DFT results

Calculations on hexagonal tungsten mononitride (space group #186) with r²SCAN+rVV10 yield a density of states N(E) averaged over approximately EF ± 0.2 eV of 0.679 states/eV per atom and a mean magnitude of the group velocity on the Fermi surface of 3.690 10⁵ m/s.

With PBEsol, we obtain for MnPtPdNi5 (space group Pmmm) a density of states N(E) averaged over approximately EF ± 0.2 eV of 1.499 states/eV per atom, a spin polarisation of the electronic states near the Fermi level of -39.54 % and a highest spin moment of any atom of 3.324 μB.

With PBE, we obtain for orthorhombic SrMnOS (space group #47) a density of states N(E) averaged over approximately EF ± 0.2 eV of 0.315 states/eV per atom, a mean magnitude of the group velocity on the Fermi surface of 3.959 10⁵ m/s, a spin polarisation of the electronic states near the Fermi level of -38.89 % and a highest spin moment of any atom of 3.672 μB.

With PBE+D3, we obtain for orthorhombic Sr₂Cu₃O₅ (space group #71) (-2% (100) biaxial strain) a density of states N(E) averaged over approximately EF ± 0.2 eV of 0.342 states/eV per atom.

Calculations on orthorhombic Hf₂CoNi₃Si₄ (space group #21) (biaxially strained by +1.5% in the (001) plane, cell otherwise fixed) with PBE yield a density of states N(E) averaged over approximately EF ± 0.2 eV of 0.553 states/eV per atom, a spin polarisation of the electronic states near the Fermi level of 2.52 %, a highest spin moment of any atom of 0.628 μB, a strain energy of 7.553 meV/atom and a mean in-plane normal stress in the tension-positive convention of 5.901 GPa.

Calculations on InAlNSb (space group Pmm2) with PBE yield a density of states N(E) averaged over approximately EF ± 0.2 eV of 0.308 states/eV per atom and a mean magnitude of the group velocity on the Fermi surface of 7.315 10⁵ m/s.

Calculations on hexagonal LaRe₃Si₂ (space group #191) with RPBE (remark: doubtful) yield a density of states N(E) averaged over approximately EF ± 0.2 eV of 0.752 states/eV per atom.

With optB88-vdW, we obtain for hexagonal NbMoN₂Cl₂ (space group #187) a density of states N(E) averaged over approximately EF ± 0.2 eV of 0.818 states/eV per atom.

Calculations on rhombohedral ordered Sn₀.₂₅Si₀.₇₅ (space group #160) (fixed GeSi₃ cell) with r2SCAN yield a density of states N(E) averaged over approximately EF ± 0.2 eV of 0.082 states/eV per atom.

With PBEsol, we obtain for orthorhombic NiPdSn₈ (space group #21) (remark: doubtful: the k-mesh, or the interpolation on it, may be too coarse) a density of states N(E) averaged over approximately EF ± 0.2 eV of 0.342 states/eV per atom.

With WC, we obtain for rock-salt ZrN (space group Fm-3m) a density of states N(E) averaged over approximately EF ± 0.2 eV of 0.334 states/eV per atom, a mean magnitude of the group velocity on the Fermi surface of 10.17 10⁵ m/s, a G_VRH of 163.5 GPa, a Young's modulus (Voigt–Reuss–Hill average) of 407.1 GPa, a stiffness matrix element C11 of 584.1 GPa and a stiffness matrix element C12 of 107.2 GPa. Measurements on it find a shear modulus of 160 GPa, a Young's modulus of 510 GPa (fcc), a C11 of 471 GPa (295 K, neutron scattering) and a C12 of 88 GPa (295 K, neutron scattering).

With LAK, we obtain for hexagonal Zr₆FeTeS (space group #174) a density of states N(E) averaged over approximately EF ± 0.2 eV of 0.718 states/eV per atom.

With LDA+SOC, we obtain for rhombohedral ZrSi₄CGe₄ (space group #160) a density of states N(E) averaged over approximately EF ± 0.2 eV of 0.471 states/eV per atom.

With GFN1-xTB (tight binding), we obtain for an ultrathin sheet of niobium(IV) selenide (uniaxially strained by +2% along a shortest lattice vector, transverse dimensions unchanged) a density of states N(E) averaged over approximately EF ± 0.2 eV of 1.599 states/eV per atom, a strain energy of 1.597 meV/atom and a uniaxial stress (tension positive) of 0.743 N/m.

With rSCAN, we obtain for TiVGe2Si2 (space group C2) a density of states N(E) averaged over approximately EF ± 0.2 eV of 0.344 states/eV per atom.

Calculations on Ni2GaSb (space group Pmn21) (+2.4% uniaxial strain along [001], other dimensions held) with PBE yield a density of states N(E) averaged over approximately EF ± 0.2 eV of 0.341 states/eV per atom.

With PBE, we obtain for antiperovskite Cr₃GaN a density of states N(E) averaged over approximately EF ± 0.2 eV of 1.046 states/eV per atom.

Calculations on tetragonal ordered Sr₀.₅Ca₀.₅AlO₃ (space group #123) with SCAN yield a density of states N(E) averaged over approximately EF ± 0.2 eV of 0.611 states/eV per atom.

With PBEsol, we obtain for trigonal Ti₂HfCN₂ (space group #156) (biaxially strained by -4.5% in the (112̄0) plane, cell otherwise fixed) a density of states N(E) averaged over approximately EF ± 0.2 eV of 0.310 states/eV per atom, a strain energy of 100.3 meV/atom and a mean in-plane normal stress in the tension-positive convention of -38.34 GPa.

With PBE+D3(BJ), we obtain for NbMoS2Se2 (space group P3m1) a density of states N(E) averaged over approximately EF ± 0.2 eV of 0.472 states/eV per atom.

With PBEsol, we obtain for tetragonal Fe₆PtCo (space group #123) (-1.5% (110) biaxial strain) a density of states N(E) averaged over approximately EF ± 0.2 eV of 0.660 states/eV per atom, a spin polarisation of the electronic states near the Fermi level of -35.02 %, a highest spin moment of any atom of 2.670 μB and a mean in-plane normal stress in the tension-positive convention of -3.659 GPa.

Calculations on trigonal barium silicide (space group #164) (-1.5% (0001) biaxial strain) with PBE yield a density of states N(E) averaged over approximately EF ± 0.2 eV of 0.308 states/eV per atom, a mean magnitude of the group velocity on the Fermi surface of 5.541 10⁵ m/s, a strain energy of 4.689 meV/atom and a mean in-plane normal stress in the tension-positive convention of -2.009 GPa.

With PBE, we obtain for TaWMo3Cu (space group R3m) a density of states N(E) averaged over approximately EF ± 0.2 eV of 0.702 states/eV per atom.

Calculations on orthorhombic ordered WTiSi₁.₅Ge₀.₅ (space group #25) (+2% (010) biaxial strain) with SCAN yield a density of states N(E) averaged over approximately EF ± 0.2 eV of 0.404 states/eV per atom.

Calculations on rhombohedral ScTe₂Sb₃Se (space group #160) (-3% (101̄0) biaxial strain) with LDA (remark: doubtful) yield a density of states N(E) averaged over approximately EF ± 0.2 eV of 0.216 states/eV per atom.

With PBEsol, we obtain for Pt2Mo-type VNi₂ (space group #71) (-1.5% (100) biaxial strain) (remark: doubtful: the average over energy may be far from the value at the Fermi level itself, and can even change the other way) a density of states N(E) averaged over approximately EF ± 0.2 eV of 0.874 states/eV per atom.

Calculations on NbWCo4 (space group F-43m) with PBE yield a density of states N(E) averaged over approximately EF ± 0.2 eV of 1.686 states/eV per atom, a spin polarisation of the electronic states near the Fermi level of -6.72 % and a highest spin moment of any atom of 0.169 μB.

With revTPSS, we obtain for hcp elemental tantalum a density of states N(E) averaged over approximately EF ± 0.2 eV of 1.235 states/eV per atom and a mean magnitude of the group velocity on the Fermi surface of 5.108 10⁵ m/s.

With PBE, we obtain for orthorhombic Pd₅NiGe₃ (space group #38) a density of states N(E) averaged over approximately EF ± 0.2 eV of 0.232 states/eV per atom.

Calculations on monoclinic Li₂ScTaS₄ (space group #10) (-3% [010] uniaxial strain) with optB88-vdW yield a density of states N(E) averaged over approximately EF ± 0.2 eV of 0.326 states/eV per atom.

Calculations on orthorhombic SnOHCl (space group #25) (fixed TiOHCl cell) with BLYP yield a density of states N(E) averaged over approximately EF ± 0.2 eV of 0.040 states/eV per atom.

Calculations on TiTaGe2 (space group P4/mmm) with r2SCAN yield a density of states N(E) averaged over approximately EF ± 0.2 eV of 0.693 states/eV per atom and a mean magnitude of the group velocity on the Fermi surface of 4.033 10⁵ m/s.